Calculated properties

1. BaSrBiSbO₆ in Cm: r2SCAN+D3(BJ)-ATM (remark: without LO-TO splitting) ω_max(Γ) 685 cm-1
2. CdInAsS in R3m, -1.5% uniaxial strain parallel to [0001]: PBEsol E_strain 1.727 meV per atom, uniaxial stress σ (positive in tension) -1.178 GPa
3. GeSiC in Imm2, +3% uniaxial strain along [100]: PBEsol lowest zone-center optical phonon frequency (negative if imaginary) 121.0 cm-1
4. Al5C3N in P63mc: r2SCAN low-frequency dielectric constant 14.0
5. CrCdInF6 in P312, on the lattice of MoCdInF6: r2SCAN (remark: without LO-TO splitting) ω_max(Γ) 487 cm-1
6. CsCuC2 in P4/mmm: rev-vdW-DF2 average electron effective mass 0.45 mₑ
7. Sr₃ZnGa₃Si₂ in P6̄2m: MACE-MPA-0 (machine-learned potential) elastic tensor component C44 26.18 GPa, Poisson's ratio (Voigt–Reuss–Hill average) 0.288, polycrystalline longitudinal sound velocity 3.780 km/s, S-wave velocity of the polycrystalline material 2.062 km/s, Debye temperature from elastic constants 240.2 K
8. Al₄Te₄BrClI₂ in P1: HSE06+D3(BJ) calculated lowest direct bandgap 2.872 eV
9. Na₂GeTeO₆ in R3̄: PBEsol average volume per atom 10.6 Å^3/atom [expt.: Na2GeTeO6 (P-31c): volume 11.96 Å³/atom (diffraction)]
10. Zn₄SSe₃ in I4̄2m, +1% uniaxial strain parallel to [001]: r2SCAN a-axis lattice constant 5.576 Å, c 11.30 Å, density 5.016 g/cm3, mean nearest-neighbor separation 2.388 Å, shortest Se–X distance (X in the first shell) 2.447 Å, distance from Se to its farthest first-shell neighbor 2.458 Å
11. magnesium germanium nitride (MgGeN₂) in R3̄m, (101̄0) plane strained biaxially by +3%: PBEsol average volume per atom 9.9 Å^3/atom
12. SnGe₂SeTe₂ in P3m1: HSE06 (remark: doubtful: it includes the strain energy of another functional's geometry) formation enthalpy -0.16 eV/atom